Calculated properties

* Si3C in P3m1, at 5 GPa: GAM atomic volume 13.9 Å^3/atom
* SrCaAu2Ga2 in P-3m1: HSE12s+SOC atomic volume 23.5 Å^3/atom
* Ca2AsPS6 in R3: vdW-DF3-opt2 atomic volume 23.9 Å^3/atom
* hexagonal FeGe in P6/mmm, -1.2% uniaxial strain along [1-100]: HSE06 atomic volume 15.5 Å^3/atom [measured: unstrained FeGe (P213): volume = 12.89 Å³/atom (diffraction)]
* Mg3Zn3S2Te4 in P3m1: PBEsol atomic volume 27.1 Å^3/atom
* CaGeTeSe in P2/m: r2SCAN atomic volume 27.4 Å^3/atom
* Ag2ZnPbS2Te2 in Fmm2: PET-OMAD-S (machine-learned potential) atomic volume 26.8 Å^3/atom
* BiSO in I4/mmm: r2SCAN atomic volume 18.9 Å^3/atom
* ordered Mg0.8Zn0.2O in Immm, -1% biaxial strain in the (010) plane: PET-OMat-S (machine-learned potential) atomic volume 9.6 Å^3/atom
* GaP in P42/mnm: r²SCAN+D3(BJ) atomic volume 21.1 Å^3/atom [measured: GaP (F-43m): volume = 20.24 Å³/atom (diffraction)]
* Ti5Si in R32: PET-OMat-S (machine-learned potential) atomic volume 16.3 Å^3/atom
* BeCd4S5 in I-4, at 1 GPa: optB88-vdW atomic volume 22.7 Å^3/atom
* ZrPd2Mg in P63/mmc: GAM atomic volume 18.8 Å^3/atom
* As2Se3 in P-3m1: rev-vdW-DF2 atomic volume 23.8 Å^3/atom [measured: As2Se3 (P21/c): volume = 25.62 Å³/atom (diffraction)]
* WPt2Cu in P4/mmm, -1.5% biaxial strain in the (100) plane: r²SCAN+SOC atomic volume 14.1 Å^3/atom
* In3TeIS in P3m1: PBEsol atomic volume 29.0 Å^3/atom
* ordered W0.5Mo0.5S1.5Se0.5 in Cm: HSE06+D3(BJ) atomic volume 17.2 Å^3/atom
* ordered Ga0.2Al0.8N in I-4: PET-MAD-S 1.6 (machine-learned potential) atomic volume 10.6 Å^3/atom
* ZrVN2 in Pmma: SevenNet-0 (machine-learned potential) atomic volume 10.7 Å^3/atom
* bismuthinite (Bi2S3) in Pnma, -0.75% biaxial strain in the (100) plane: r²SCAN+D3(BJ) atomic volume 24.8 Å^3/atom [measured: unstrained Bi2S3 (Pnma): volume = 25.35 Å³/atom (diffraction)]
* Cu2Al2S3Te in C2, +0.75% biaxial strain in the (100) plane: r2SCAN atomic volume 20.5 Å^3/atom
* Fr2MnI2Cl4 in I4/mmm: PBEsol atomic volume 32.3 Å^3/atom
* Zr2V2SnGe in Imma: r2SCAN atomic volume 18.3 Å^3/atom
* Tl2CdSnTe3Se in Cm: PBEsol atomic volume 29.2 Å^3/atom
* Nb4B2SnGe in P-6m2: SCAN atomic volume 15.5 Å^3/atom
* PbGeSi8 in R3m: r2SCAN atomic volume 22.0 Å^3/atom
* Y6Al2CrN3 in C2/m: PBEsol (remark: not the ground state) atomic volume 19.4 Å^3/atom
* MgRh2In in R-3m: r²SCAN+rVV10 atomic volume 15.4 Å^3/atom
* ordered CuGa0.5Al0.5S2 in I-4: PET-OMAD-S+D3(BJ) (machine-learned potential) atomic volume 17.6 Å^3/atom
* Sr2Ag3In in Cm: PET-MAD-S 1.6 (machine-learned potential) atomic volume 26.6 Å^3/atom
* Zr2VB4 in Immm, +1.2% biaxial strain in the (001) plane: r²SCAN+rVV10 atomic volume 11.1 Å^3/atom
* ordered SnS0.25Se0.25Te0.5 in R3m: BLYP atomic volume 34.2 Å^3/atom